Crystal & Symmetry & Method & Bulk modulus B [GPa] & experiment \\
\hline
BaPd$_2$InAl & P4/nmm & DFT (PBEsol) & 75 & - \\
CrMnCoSi & F$\bar{4}$3m & MACE-MPA-0 (machine-learned potential) & 157 & - \\
MgBeZn$_2$O$_4$ & I$\bar{4}$2m & DFT (PBEsol) & 153 & - \\
beryllium sulfide & P$\bar{3}$m1 & PET-OMat-S+D3(BJ) (machine-learned potential) & 44 & BeS (F-43m): bulk modulus 105 GPa \\
Ru3CoNiAl5 & P4mm & DFT (PBEsol) & 201 & - \\
BaAgZn$_2$ & R3m & PET-OMAD-S (machine-learned potential) & 42 & - \\
RhPt$_2$Sn$_4$ & R$\bar{3}$m & DFT (PBEsol) & 128 & - \\
CuAl4 & R-3m & EAM (force field) & 109 & - \\
TaNi & P4/nmm & DFT (r2SCAN) & 227 & - \\
Pt$_5$Cu$_4$ & I4/mmm & DFT (PBEsol) & 232 & - \\
VSn$_2$O$_6$ & C2/m & MACE-MPA-0 (machine-learned potential) & 130 & - \\
Fe$_4$Co$_3$ & I4/mmm & DFT (PBEsol) & 218 & - \\
Ni$_3$PdAu$_2$Zn$_2$ & Fmmm & SevenNet-l3i5 (machine-learned potential) & 145 & - \\
Na2SnCl4 & Cmmm & DFT (LDA) & 23 & - \\
Nb$_3$Ru$_4$Cu & I4/mmm & DFT (PBEsol) & 252 & - \\
Ba$_3$Ca$_3$As$_4$P$_2$ & R32 & DFT (r2SCAN) & 44 & - \\